Calculated properties

vdW-DF2 run on monoclinic zinc metavanadate [No. 5], neutral H in an interstitial position, 36-site supercell finished: computed largest energy gap near the Fermi level = 2.044 eV, computed highest occupied to lowest unoccupied eigenvalue gap = 0.340 eV; vs measured: undoped ZnV2O6 (C2/m): band gap 2.09 eV (powder, diffuse reflectance)
PBE run on orthorhombic Zn2MgO3 [No. 25], La dopant on a Mg site, sublattice concentration 1/8 finished: computed largest energy gap near the Fermi level = 1.309 eV, computed highest occupied to lowest unoccupied eigenvalue gap = 0.000 eV; vs measured: Zn2MgO3 (alloy, P63mc): band gap 3.99 eV (film, optical transmission)
HSE06@PBE run on zinc blende ZnS [No. 216], O dopant on a S site, sublattice concentration 1/16 finished: computed largest energy gap near the Fermi level = 2.911 eV, computed highest occupied to lowest unoccupied eigenvalue gap = 2.911 eV; vs measured: undoped ZnS (zincblende, F-43m): band gap 3.54 eV (300 K, direct)
PBE+D3(BJ) run on HfNCl [R-3m], neutral Cl vacancy, 24-atom cell finished: computed largest energy gap near the Fermi level = 2.184 eV, computed highest occupied to lowest unoccupied eigenvalue gap = 0.000 eV; vs measured: undoped HfNCl (β, R-3m): band gap 3.5 eV (indirect, approximate)
PBEsol run on Bi2Sb2SeSTe4, Sn dopant on a Sb site (site 2 of 2) in a sheet, sublattice concentration 1/4 finished: computed largest energy gap near the Fermi level = 0.512 eV, computed highest occupied to lowest unoccupied eigenvalue gap = 0.000 eV
PBE run on trigonal ordered ZnS0.5Se0.5 [No. 156], Fe dopant on a Zn site (next to 3 S and 1 Se), doped at 1 in 18, biaxially strained by +3% in the (0001) plane finished: computed largest energy gap near the Fermi level = 0.784 eV, computed highest occupied to lowest unoccupied eigenvalue gap = 0.000 eV
PBEsol+D3(BJ) run on rhombohedral ordered CsCl0.5Br0.5 [No. 166], S dopant on a Br site, sublattice concentration 1/7 finished: computed largest energy gap near the Fermi level = 3.411 eV, computed highest occupied to lowest unoccupied eigenvalue gap = 0.000 eV
mBJ run on cubic perovskite strontium metasilicate, neutral O interstitial, 40-site supercell finished: computed largest energy gap near the Fermi level = 4.575 eV, computed highest occupied to lowest unoccupied eigenvalue gap = 4.575 eV
PBEsol+D3(BJ) run on rhombohedral AuRb3O2 [No. 167], neutral O vacancy, 24-site supercell finished: computed largest energy gap near the Fermi level = 1.420 eV, computed highest occupied to lowest unoccupied eigenvalue gap = 1.420 eV
HSE06@PBE run on monoclinic GaAl5NP2As3 [No. 8] finished: computed largest energy gap near the Fermi level = 0.686 eV, computed highest occupied to lowest unoccupied eigenvalue gap = 0.686 eV
mBJ run on monoclinic HfO2 [P21/c], neutral O vacancy (3-fold site), 24-atom cell finished: computed largest energy gap near the Fermi level = 2.899 eV, computed highest occupied to lowest unoccupied eigenvalue gap = 2.463 eV; vs measured: undoped HfO2 (monoclinic, P21/c): band gap 6.0 eV (approximate)
HSE06 run on cubic germanium nitride [No. 220], neutral Ge vacancy, 28-site supercell (remark: doubtful) finished: computed largest energy gap near the Fermi level = 1.550 eV
HSEsol run on rhombohedral ordered Sc0.5Ga0.5N [No. 166], biaxially strained by +1% in the (0001) plane ({111} in cubic notation) finished: computed largest energy gap near the Fermi level = 2.615 eV, computed highest occupied to lowest unoccupied eigenvalue gap = 2.615 eV
HSEsol run on rhombohedral ordered Sc0.5Al0.5N [No. 160], neutral Sc vacancy, 28-site supercell finished: computed largest energy gap near the Fermi level = 1.482 eV, computed highest occupied to lowest unoccupied eigenvalue gap = 1.376 eV, net μ_spin per cell = 3 μ_B, largest local spin magnetic moment μ_spin = 0.562 μ_B
PBEsol run on monoclinic ordered Ge0.5Si2.5N4 [No. 6] finished: computed largest energy gap near the Fermi level = 3.996 eV, computed highest occupied to lowest unoccupied eigenvalue gap = 3.996 eV
PBE+D3(BJ) run on Ge5SiN8 [F-43m], neutral Ge vacancy (4-fold site), 28-atom cell finished: computed largest energy gap near the Fermi level = 1.795 eV, computed highest occupied to lowest unoccupied eigenvalue gap = 0.000 eV
PBE run on rhombohedral Nb2LiNaO6 [No. 146], neutral Na on the Li site, 40-site supercell finished: computed largest energy gap near the Fermi level = 3.199 eV, computed highest occupied to lowest unoccupied eigenvalue gap = 3.199 eV
r²SCAN run on orthorhombic ordered Ge1.5Si1.5N4 [No. 44], In dopant on a Ge site (4-fold site), sublattice concentration 1/6 finished: computed largest energy gap near the Fermi level = 2.815 eV, computed highest occupied to lowest unoccupied eigenvalue gap = 0.000 eV
PW91 run on normal spinel magnesium orthotitanate finished: computed largest energy gap near the Fermi level = 4.439 eV, computed highest occupied to lowest unoccupied eigenvalue gap = 4.439 eV
LDA run on rhombohedral aluminum telluride [No. 146], neutral Te vacancy (site 1 of 4), 30-site supercell finished: computed largest energy gap near the Fermi level = 0.495 eV, computed highest occupied to lowest unoccupied eigenvalue gap = 0.495 eV; vs measured: undoped Al2Te3 (phase not stated): band gap 2.5 eV
HSEsol run on orthorhombic ordered Ge0.75Si0.25 [No. 44] finished: computed largest energy gap near the Fermi level = 0.694 eV, computed highest occupied to lowest unoccupied eigenvalue gap = 0.694 eV
TPSS run on monoclinic magnesium titanate [No. 12], neutral O vacancy (4-fold site), 30-site supercell finished: computed largest energy gap near the Fermi level = 2.421 eV, computed highest occupied to lowest unoccupied eigenvalue gap = 0.702 eV; vs measured: undoped MgTiO3 (geikielite, R-3): band gap 3.7 eV
HSE06@PBE run on orthorhombic MgNa2Se2 [No. 72], As dopant on a Se site, sublattice concentration 1/12 finished: computed largest energy gap near the Fermi level = 1.322 eV, computed highest occupied to lowest unoccupied eigenvalue gap = 0.987 eV, net μ_spin per cell = 1 μ_B, largest local spin magnetic moment μ_spin = 0.252 μ_B
PBEsol run on cubic strontium titanate, Ba dopant on a Sr site, sublattice concentration 1/8 finished: computed largest energy gap near the Fermi level = 1.840 eV, computed highest occupied to lowest unoccupied eigenvalue gap = 1.840 eV; vs measured: undoped SrTiO3 (Pm-3m): band gap 3.2 eV (bulk)